Calculated properties

Task: estimate the vdW-DF-C09 result for orthorhombic Cs2P2Si [Ibam] (remark: doubtful: it includes the strain energy of another functional's geometry).
Answer: formation energy per atom -0.6 eV atom⁻¹

Task: estimate the DFT-LDA result for monoclinic Au2CS3 [P21/m] (remark: doubtful: it includes the strain energy of another functional's geometry).
Answer: formation energy per atom 0.2 eV atom⁻¹

Q: What does SCAN give for cubic FeSi2 [Fm-3m]?
A: The formation energy per atom is -0.1 eV atom⁻¹.
In the lab, FeSi2 (β-lebeauite, Cmce) shows a formation enthalpy of -19.4 kcal/mol (298 K).

Q: What does DFT (PBEsol) give for cubic MgNbNiRu [F-43m]?
A: The formation energy per atom is -0.1 eV atom⁻¹.

Task: estimate the DFT (PBEsol) result for monoclinic AsO4Ta [Cm].
Answer: formation energy per atom -2.1 eV atom⁻¹

Task: estimate the DFT (PBEsol) result for La2Sb [P4/nmm].
Answer: formation energy per atom -0.9 eV atom⁻¹
Experiment gives La2Sb (I4/mmm) a formation enthalpy of -293.8 kJ/mol (300 K, direct-reaction isoperibol calorimetry).

Q: What does revTPSS give for cubic AlPtRuZn [F-43m]?
A: The formation energy per atom is -0.6 eV atom⁻¹.

Task: estimate the PET-OMat-S (machine-learned potential) result for tetragonal ReTa4W [P4/mmm].
Answer: formation energy per atom -0.2 eV atom⁻¹

Q: What does DFT-LDA give for rhombohedral CdPb3S2Se2 [R3m]?
A: The formation energy per atom is -0.5 eV atom⁻¹.

Q: What does PET-MAD-S 1.6 (machine-learned potential) give for tetragonal Al5N6Sc [P-4m2]?
A: The formation energy per atom is -1.6 eV atom⁻¹.

Q: What does LAK give for monoclinic CdPSb [C2] (remark: doubtful: it includes the strain energy of another functional's geometry)?
A: The formation energy per atom is -0.1 eV atom⁻¹.

Task: estimate the DFT-LDA result for rhombohedral Sb2YZr [R-3m].
Answer: formation energy per atom -0.9 eV atom⁻¹

Task: estimate the DFT (PBEsol) result for hexagonal CHf2Si [P63/mmc].
Answer: formation energy per atom -0.9 eV atom⁻¹

Q: What does optB86b-vdW give for trigonal Hf2S10Sn3 [P-3m1] (remark: doubtful: it includes the strain energy of another functional's geometry)?
A: The formation energy per atom is -1.0 eV atom⁻¹.

Task: estimate the r2SCAN meta-GGA result for trigonal Pb2SrTe3 [P-3m1].
Answer: formation energy per atom -1.0 eV atom⁻¹

Task: estimate the PET-OMAD-S (machine-learned potential) result for Ga7P4Sb3 [R3m].
Answer: formation energy per atom -0.2 eV atom⁻¹

Task: estimate the r2SCAN meta-GGA result for HfV2AlIn3 [Fmm2].
Answer: formation energy per atom 0.0 eV atom⁻¹

Task: estimate the WC result for MgZr2Zn [P4mm].
Answer: formation energy per atom -0.1 eV atom⁻¹

Q: What does HSE06 hybrid DFT give for orthorhombic Be2CdSSe2 [Cmc21]?
A: The formation energy per atom is -0.9 eV atom⁻¹.

Q: What does MACE-MPA-0 (machine-learned potential) give for triclinic Br2Cl4InK2Li [P1]?
A: The formation energy per atom is -1.6 eV atom⁻¹.

Q: What does DFT (PBEsol) give for monoclinic Ba2Ga4Se3Te5 [Pm]?
A: The formation energy per atom is -0.9 eV atom⁻¹.

Task: estimate the DFT (PBEsol) result for tetragonal Sn4Sr [I4/mmm].
Answer: formation energy per atom -0.3 eV atom⁻¹

Task: estimate the r2SCAN meta-GGA result for Ti3VCN3 [Pmm2].
Answer: formation energy per atom -1.6 eV atom⁻¹

Task: estimate the DFT-LDA result for alpha-As2Te3 [C2/m] (remark: doubtful: it includes the strain energy of another functional's geometry).
Answer: formation energy per atom 0.0 eV atom⁻¹
Experiment gives it a formation enthalpy of -9 kcal/mol (298 K).